First-principles data

At the HSE06 level, Ba2Sn (C2/m) shows a volume per atom of 42.5 Å3/atom.
In experiments on SrZnO2 (Pnma), the volume is 13.90 Å³/atom (diffraction). According to r2SCAN, orthorhombic strontium zinc oxide (SrZnO2) (Cmcm) has a volume per atom of 13.8 Å3/atom.
At the r2SCAN level, rhombohedral BeGaNS (R3m) shows a volume per atom of 12.6 Å3/atom.
At the r2SCAN level, CuCr5S8 (F-43m) shows a volume per atom of 17.6 Å3/atom.